Fe3 Mn1 Ni1 Pd3 (Pmm2), 4 GPa by r2SCAN meta-GGA => atomic volume 13 Å^3/atom
As2 Ca3 Cu3 Sb1 (P-62m) by MACE-MPA-0 (machine-learned potential) => atomic volume 20 Å^3/atom
Ag1 Cu2 Ni3 Sn2 (R3m) by MACE-MPA-0 (machine-learned potential) => atomic volume 14 Å^3/atom
Ni2 Ta3 V1 (Fmm2) by HISS => atomic volume 15 Å^3/atom
Mn2AlB2 MAB phase (Cmmm), (100) in-plane biaxial strain of -2.4% by SevenNet-0 (machine-learned potential) => atomic volume 9 Å^3/atom; vs measured: unstrained Mn2AlB2 (Cmmm): volume 9.35 Å³/atom (diffraction)
Br2 Pb3 Te2 (C2/m) by DFT (PBEsol) => atomic volume 36 Å^3/atom
Kr (R-3m), 8 GPa by HSE06+D3 => atomic volume 29 Å^3/atom
KAg2PCl6 (R3) by SevenNet-0+D3(BJ) (machine-learned potential) (remark: doubtful: it relaxed to a cell whose proportions differ from the given one's by over 8%) => atomic volume 31 Å^3/atom